According to AM05, Cr7C3 (Pnma) has a calculated electronic band gap of 0.0 eV. Measurements on Cr7C3 (hexagonal, P63mc) find a band gap of 0 eV (metallic, no gap).
According to PBE0, CeNiC2 (cerium nickel carbide) (Amm2, orthorhombic) has a spin magnetic moment of Ce of 0.97 μB. Experiment gives CeNiC2 (Amm2) an ordered moment of 0.25 μB (orthorhombic CeNiC2 type, for Ce, neutron diffraction).
At the r2SCAN+D3 level, NaBa4Sb3O12 (Im-3m) shows an optical dielectric constant of 3.98.
At the r²SCAN level, wurtzite InN (P63mc) shows a bulk modulus B of 139 GPa. In the lab, it shows a bulk modulus of 126 GPa (wurtzite).
At the BLYP level, B1 PbS shows an isotropic shear modulus of 27.9 GPa, an effective isotropic Young modulus Y of 69.6 GPa, an isotropic Poisson's ratio of 0.248, a C11 of 103 GPa, a C12 of 17.6 GPa and a C13 of 17.6 GPa. Experimentally, it has a shear modulus of 33 GPa (cubic, 293 K, polycrystal average from single-crystal data), a Young's modulus of 70.2 GPa (rock salt, ultrasonic sound velocity), a Poisson's ratio of 0.28 (galena, isotropic mean value for mineral), a C11 of 126.1 GPa (rock salt, 300 K) and a C12 of 29.8 GPa (300 K).
According to r2SCAN0, MgCu2-type ZrFe2 has a unit-cell parameter a of 7.258 Å. When it is measured, a = 7.075 Å (polycrystal, powder XRD).
At the vdW-DF-cx level, PtTe (platinum telluride) (R-3m, rhombohedral) shows an E_f of -0.3 eV atom⁻¹.
According to LDA, tetragonal BaMoO4 (remark: the highest of several in any direction) has a LO phonon frequency at Γ of 915 cm⁻¹.
According to optB86b-vdW, AlB2-type ZrB2 (P6/mmm) has a C33 of 434 GPa, a C44 of 254 GPa and a C66 of 252 GPa. In experiments on ZrB2 (P6/mmm), the C33 is 436.1 GPa (single crystal, 300 K), the C44 is 247.5 GPa (single crystal, 300 K) and the C66 is 255.4 GPa (single crystal, 300 K, rectangular parallelepiped resonance).
According to RPA, Heusler Co2MnSi (Fm-3m) (on the r2SCAN structure) (remark: from ferromagnetic hcp Co and α-Mn) has an E_f of -0.4 eV atom⁻¹. As measured, it has a formation enthalpy of -169.6 kJ/mol (powder, 298 K, high-temperature direct synthesis calorimetry).
At the SCAN level, CdMoTeO6 (P-42_1m, tetragonal) shows a unit-cell parameter a of 5.270 Å and a unit cell dimension c of 9.075 Å. In the lab, CdMoTeO6 (P-421m) shows a = 5.286 Å (tetragonal).
According to B3LYP, Ti3GeC2 MAX phase has a C33 of 321 GPa, a C44 of 123 GPa and a C66 of 122 GPa.